Computed values

Calculations on Cu1 F20 In4 Sb1 (#2) with HSE06+D3 yield a calculated band-gap energy of 2.75 eV.

With DFT-HSE06, we obtain for NaLa3CdO6 (R-3c) a calculated band-gap energy of 4.91 eV.

With DFT-HSE06, we obtain for Na1 Se4 Ti1 (#14) a calculated band-gap energy of 1.72 eV.

In the lab, Cd0.5Zn0.5S0.5Se0.5 (wurtzite, P63mc) shows a band gap of 2.45 eV (film, 300 K, optical transmission). With DFT-HSE06, we obtain for Cd1 S1 Se1 Zn1 (#26) a calculated band-gap energy of 2.26 eV.